| formula | space group | case | method | atomic volume [Å³/atom] | experiment |
|---|---|---|---|---|---|
| tetragonal BaTiO3 | P4mm | - | DFT-PBE | 13 | volume = 12.81 Å³/atom (298 K, diffraction) |
| Cu2InGaSe4 | I-4, no. 82 | ε_biax = +0.75% in the (110) plane | PET-OMAD-S+D3(BJ) (machine-learned potential) | 22 | - |
| Mg2Hg3Zn3S8 | P3m1, no. 156 | ε_biax = +1% in the (0001) plane | MACE-MPA-0 (machine-learned potential) | 24 | - |
| Ta2CuAl | Pmmm | - | DFT-PBE | 16 | - |
| RbAgF3 | Pm-3m | - | DFT (LDA) | 15 | RbAgF3 (I4/mcm): volume = 16.94 Å³/atom (diffraction) |
| Sr3Ru2SnO9 | P4/mmm | +1% biaxial strain in the (110) plane | MACE-MPA-0 (machine-learned potential) | 13 | - |
| C15 CaPt2 | - | under 1.5 GPa pressure | SevenNet-l3i5 (machine-learned potential) | 19 | - |
| MoVN2 | P4/mmm, no. 123 | - | PET-OMAD-S (machine-learned potential) | 9 | - |